According to DFT (PBE), K1 Ni1 O9 P3 (R3) (ε_biax = -0.75% in the (11-20) plane) has a net moment of 0.14 μB/atom.
According to DFT (PBE), B4 Fe3 Mn1 (Pm) (ε_biax = +1% in the (001) plane) has a net moment of 0.67 μB/atom.
According to LAK, GdVO4 (I41/amd) (+2% biaxial strain in the (110) plane) has a net moment of 1.17 μB/atom.
According to r2SCAN meta-GGA, NiCO3 (R-3c) has a net moment of 0.00 μB/atom.
According to r2SCAN meta-GGA, Eu1 N2 Sn1 (P3m1) (ε_biax = +1.6% in the (0001) plane) has a net moment of 1.64 μB/atom.
According to r2SCAN meta-GGA, Cl6 Mn1 Sn1 (R3) (ε_biax = +3% in the (0001) plane) has a net moment of 0.62 μB/atom.
At the AM05 level, Ni (Fm-3m) (magnetic ordering: ferromagnetic) shows a net moment of 0.64 μB/atom. In the lab, Ni (fcc, Fm-3m) shows a saturation moment per atom of 0.606 μB (0 K).
At the DFT (PBEsol) level, Heusler FeCo2Ge (Fm-3m) shows a net moment of 1.34 μB/atom. Experimentally, it has a saturation moment per atom of 1.427 μB (polycrystal, 1.8 K, VSM).
According to r2SCAN meta-GGA, F12 K1 Mn4 Na3 (Pm) has a net moment of 0.00 μB/atom.
At the r2SCAN meta-GGA level, F6 In3 Mn1 (P4/mnc) shows a net moment of 0.40 μB/atom.
At the r2SCAN meta-GGA level, B2 Mn1 Mo1 (I-4m2) shows a net moment of 0.48 μB/atom.
At the DFT (PBE) level, Mn2 O4 S1 (P2/c) shows a net moment of 1.43 μB/atom.
At the DFT (PBEsol) level, Co5 Fe1 (P2/m) (shear strain of +2.4% between the [010] and [001] directions) shows a net moment of 1.74 μB/atom.
At the DFT (PBE) level, La3 Ni20 P6 (Fm-3m) shows a net moment of 0.00 μB/atom.
At the DFT (PBEsol) level, CeScSi-type GdTiGe (ε_biax = -3% in the (001) plane) shows a net moment of 2.75 μB/atom. Measurements on unstrained GdTiGe (I4/mmm) find a saturation moment per atom of 2.333 μB (polycrystal, 10 K, saturation magnetisation).
According to PBE+U, LiAgMnO2 (C2/c) has a net moment of 0.00 μB/atom.
According to MS2, Co2 Ge1 Si1 (Pmn21) has a net moment of 0.25 μB/atom.
According to DFT-LDA, Br2 Mn2 O5 Sr3 (I4/mmm) has a net moment of 0.66 μB/atom.
At the DFT (PBE) level, O4 Ti1 V1 (Pc) (uniaxial strain ∥ [001]: +1.5%) shows a net moment of 0.17 μB/atom.
At the r2SCAN+rVV10 level, Ni5 Y1 (P6/mmm) shows a net moment of 0.30 μB/atom.
According to DFT (PBEsol), CoAg (P4/mmm) (on the lattice of CoPt) has a net moment of 0.83 μB/atom.
According to PW91, Co2RuNi (Cmmm) has a net moment of 0.83 μB/atom.
At the DFT (PBEsol) level, Ba2 Hf1 O6 Ru1 (Fm-3m) (uniaxial strain ∥ [001]: +0.75%) shows a net moment of 0.20 μB/atom.
At the PW91 level, L10 NiFe (P4/mmm) (started as Cmmm) shows a net moment of 1.62 μB/atom. When NiFe (alloy, Fm-3m) is measured, the saturation moment per atom is 1.64 μB (magnetic induction).